formula, symmetry, case, functional, result, experimental value
orthorhombic NpPt, "Cmcm, #63", -, DFT (r2SCAN), net magnetization 0.00 μ_B/atom, -
hexagonal LaIr₃B₂, "P6/mmm, #191", -, DFT (r2SCAN), mean atomic volume 13.9 Å^3/atom, volume 13.82 Å³/atom (diffraction)
tetragonal Li₂Sr₂Ta₃O₁₀, "I4/mmm, #139", -, DFT (r2SCAN), net magnetization 0.00 μ_B/atom, -
hexagonal CaZnSi (0001) surface, "P6̄m2, #187", -, DFT (r2SCAN), E_vac − EF 1.73 eV, -
Ca2LaMg4Ge4, Immm, -, DFT (r2SCAN), mean atomic volume 22.7 Å^3/atom, -
monoclinic Mg₂Zr₃As₅ (301̄) surface, "C2/m, #12", -, RPBE, ΔE_H (RPBE) 0.58 eV; CO adsorption energy (RPBE) -0.65 eV; difference in adsorption energy (H minus CO) calculated with the RPBE functional 1.23 eV, -
trigonal NaBiNi₂O₆, "P312, #149", -, r2SCAN+U, theoretical density 5.55 g cm⁻³; signed distance to the hull of all other phases (positive above) 79 meV/atom, -
BaNi2GeSi, Amm2, "(100) surface, no spin", r2SCAN+rVV10, surface energy σ 0.98 J/m^2, -
rhombohedral NaIrS₂, "R3̄m, #166", -, "the study of doping limits (r2SCAN+rVV10, against HSE06's band edges)", "Fermi-level limit for hole doping, measured upward from the top of the valence band -1.98 eV; n-type Fermi-level pinning position below the conduction band edge 0.74 eV", -
tetragonal AgAuTe₂, "P4/mmm, #123", -, r2SCAN+rVV10, formation enthalpy -0.02 eV per atom, -
tetragonal Ni₂PtBe₂, "P4/nmm, #129", non-spin-polarized, DFT (PBE), theoretical density 10.58 g cm⁻³; cohesive energy 4.92 eV per atom; total density of states (TDOS) at EF 0.58 per eV per atom, -
hexagonal V₇W₃Si₆, "P6̄2m, #189", helium interstitial, DFT (r2SCAN), He–host binding energy for a single guest atom -2.26 eV; relaxation volume Ω_rel of an interstitial helium atom 3.2 Å3; M_tot(host cell + one He atom) − M_tot(host cell) 0.00 μ_B, -
cubic La₃InI₃, "Pm3̄m, #221", -, r2SCAN+rVV10, net magnetization 0.00 μ_B/atom, -
Fe2PbAs2, Pm, -, DFT (r2SCAN), mean atomic volume 20.1 Å^3/atom, -
TiC/HfO₂ (1.8 nm)/SiO₂ (0.74 nm) with 2 Sc in the cap plane and 3 N in the oxygen plane, -, -, LDA, Vth 0.594 V; channel sheet carrier density 1.44 10¹²/cm²; effective work function 4.80 eV; work of separation 7.12 J/m^2, -
Ba3BiAlO3, P21/m, -, r2SCAN+rVV10, mean atomic volume 25.5 Å^3/atom, -